First-principles data

| formula | symmetry | case | method | bulk modulus [GPa] | experiment |
|---|---|---|---|---|---|
| IrCo<sub>3</sub>Si<sub>4</sub> | #6 | - | PET-OMat-S (machine-learned potential) | 191 | - |
| CoPt<sub>4</sub>Pd<sub>3</sub>Si<sub>8</sub> | #6 | - | PET-OMat-S (machine-learned potential) | 163 | - |
| ordered AlP<sub>0.5</sub>Sb<sub>0.5</sub> | #156 | - | PBE | 61 | - |
| ZrWSi4 | F222 | - | PET-MAD-S 1.6 (machine-learned potential) | 158 | - |
| Co<sub>2</sub>AgCu | #10 | - | EAM (force field) | 141 | - |
| CaMgSi | #129 | at the lattice parameters of BaMgSi | PBEsol | 22 | - |
| B2 CoAl | #221 | - | EAM (force field) | 131 | bulk modulus 162 GPa |
| AgCuS | #63 | - | PBEsol | 53 | - |
| CoNiSi | F-43m | - | PET-OMat-S (machine-learned potential) | 161 | - |
| YAlN<sub>2</sub> | #156 | - | PET-OMAD-S (machine-learned potential) | 134 | - |
| SnGe<sub>2</sub>Si<sub>3</sub>N<sub>8</sub> | #5 | - | PET-OMat-S (machine-learned potential) | 200 | - |
| Na<sub>8</sub>GaNbO<sub>8</sub> | #12 | - | SevenNet-l3i5 (machine-learned potential) | 41 | - |
| ordered MgS<sub>0.5</sub>Se<sub>0.5</sub> | #115 | - | PBE | 50 | - |
| TiWCo<sub>4</sub> | #216 | - | EAM (force field) | 194 | - |
| ordered Sn<sub>0.125</sub>Si<sub>0.875</sub> | #215 | at the lattice parameters of GeSi<sub>7</sub> | GFN1-xTB (tight binding) | 100 | - |
| InAlS<sub>3</sub> | #148 | - | PBEsol | 90 | - |